Computed values

Within DFT-HSE06, a freestanding sheet of molybdenum oxide MoO3 (under an in-plane biaxial strain of -1.5%) is found to have a computed direct gap Eg,dir of 3.585 eV.
Within DFT-r2SCAN, the copper indium aluminum oxide Cu2InAlO4 [P-3m1] is found to have a Voigt–Reuss–Hill shear modulus of 52.24 GPa, a VRH Young's modulus of 141.1 GPa, a stiffness matrix element C11 of 211.2 GPa, a stiffness matrix element C12 of 91.79 GPa and a stiffness matrix element C13 of 109.9 GPa.
Within SevenNet-l3i5 (machine-learned potential), the iridium zinc carbide Ir2ZnC2 [I4/mmm] (remark: doubtful: it relaxed to a cell whose proportions differ from the given one's by over 8%) is found to have an E_f of 0.61 eV per atom.
Ga2AlSb3 [P3m1] (+1% biaxial strain in the (10-10) plane) was studied in DFT-PBEsol, where its energy relative to the unstrained structure equals 1.951 meV atom⁻¹ and its average in-plane normal stress (+ tensile, − compressive) equals 1.075 GPa.
Within DFT-HSE06, a sheet of BiSbSeTe2 (+2% biaxial strain in its plane) is found to have a computed direct gap Eg,dir of 1.373 eV.
the niobium sulfide NbS2 [P-3m1] was studied in r2SCAN+rVV10, where its volume equals 19.6 A^3/atom.
B4P2AsSb [Pmm2] (+2% [001] uniaxial strain) was studied in DFT-r2SCAN, where its maximum distance from P to its first-shell neighbors equals 2.030 Å and its average lateral strain equals -0.351 %.
Within DFT (LDA), GeSiN2O [Cm] is found to have a me* of 0.59 m₀.
Cs3Rb2Br2I3 [I4/mmm] was studied in PET-OMAD-S (machine-learned potential), where its volume equals 49.3 A^3/atom.
Within Stillinger-Weber (force field), Hg2STe [P-4m2] (+1% biaxial strain in (001), no Poisson relaxation) is found to have an energy relative to the unstrained structure of 1.912 meV atom⁻¹ and an average in-plane normal stress (+ tensile, − compressive) of 1.043 GPa.
Within DFT-PBEsol, the iridium platinum nickel silicide IrPt2Ni5Si8 [Pm] (biaxial ε∥ = +2.4%, (001) plane) is found to have a lattice parameter a of 7.980 Å, a cell length b of 3.492 Å, a cell parameter along the c axis of 7.674 Å, a calculated density of 8.582 g/cm^3, a mean nearest-neighbour distance of 2.314 Å and a minimum first-shell coordination distance d_min of Ni of 2.235 Å.
Si5Ge3 [P-43m] (biaxial ε∥ = +2.4%, (111) plane) was studied in Tersoff (force field), where its energy relative to the unstrained structure equals 14.75 meV atom⁻¹ and its average in-plane normal stress (+ tensile, − compressive) equals 4.534 GPa.
Within optB88-vdW, the gallium carbide GaC6 [P6/mmm] is found to have a DOS within ~0.2 eV of EF of 0.275 states/eV per atom.
Within PET-MAD-S 1.6 (machine-learned potential), Ta2NbAsO10 [Amm2] (remark: without LO-TO splitting) is found to have a highest phonon wavenumber at q = 0 (without LO–TO splitting) of 1025 cm^-1.
LaAgOS [P3m1] (P = 0.5 GPa) was studied in DFT-HSE06, where its computed direct gap Eg,dir equals 1.070 eV.
Within mBJ, Ba2PbSn3O9 [P4/mmm] (at 5 GPa) is found to have a me* of 0.31 m₀.
Within AM05, RbO4I [F-43m] is found to have a lowest ω_opt(Γ) (< 0 if imaginary) of -85.89 cm^-1.
Within DFT-PBEsol, Ru4RhCo3 intermetallic [Pmm2] (biaxial ε∥ = -2%, (001) plane) (remark: doubtful) is found to have a net spin moment of 0.25 μ_B/atom.
Within MACE-MPA-0 (machine-learned potential), ScGaAs2O8 [P-4] (remark: without LO-TO splitting) is found to have a highest phonon wavenumber at q = 0 (without LO–TO splitting) of 929 cm^-1.
the zirconium tin selenide ZrSnSe4 [P-3m1] was studied in DFT-HSE06, where its computed direct gap Eg,dir equals 1.584 eV.
SiGe7 [Cm] was studied in DFT (LDA), where its DOS within ~0.2 eV of EF equals 0.031 states/eV per atom.
the potassium scandium titanium oxide KScTi2O6 [Amm2] was studied in MACE-MPA-0 (machine-learned potential), where its E_f equals -3.03 eV per atom.
Ge4S2SeTe [Cm] (uniaxially strained by +3% along [001], zero transverse strain) was studied in HSE06@PBE, where its computed bandgap energy equals 0.49 eV.
Within EAM (force field), CoAl3 intermetallic [Pm-3m] (uniaxially strained by +2.4% along [111], zero transverse strain) is found to have a lowest ω_opt(Γ) (< 0 if imaginary) of -61.30 cm^-1.
Within DFT-PBEsol, wurtzite CdS [P63mc] (remark: without LO-TO splitting) is found to have a highest phonon wavenumber at q = 0 (without LO–TO splitting) of 296 cm^-1. When CdS (F-43m) is measured, the highest zone-centre phonon is 246 cm⁻¹ (film, 4.1 nm, 100 K, in situ resonant Raman).
AuZn3SbO6 [R-3c] was studied in HSE06@PBE, where its computed direct gap Eg,dir equals 1.106 eV.
Within MACE-MPA-0 (machine-learned potential), the aluminum indium gallium oxide AlInGa2O6 [Cm] is found to have a lowest ω_opt(Γ) (< 0 if imaginary) of 77.69 cm^-1.
Within DFT-PBEsol, MnCoAlSn intermetallic [F-43m] is found to have a computed bandgap energy of 0.00 eV.
Within DFT (LDA), GaSiGe2 [P2] is found to have a lattice parameter a of 2.747 Å, a cell length b of 7.116 Å, a cell parameter along the c axis of 3.751 Å, a calculated density of 5.899 g/cm^3 and a mean nearest-neighbour distance of 2.563 Å.
Within DFT-r2SCAN, Hf3GeO8 [Cmmm] is found to have an E_f of -3.12 eV per atom.
NiAgAl3 [P3m1] (+3.6% biaxial strain in the (0001) plane) was studied in EAM (force field), where its energy relative to the unstrained structure equals 4.484 meV atom⁻¹ and its average in-plane normal stress (+ tensile, − compressive) equals 1.300 GPa.
Within GW (G₀W₀@PBE), the aluminum antimonide AlSb (biaxial ε∥ = +3%, (001) plane) is found to have a computed bandgap energy of 1.26 eV. Measurements on unstrained AlSb (F-43m) find a band gap of 1.63 eV (300 K).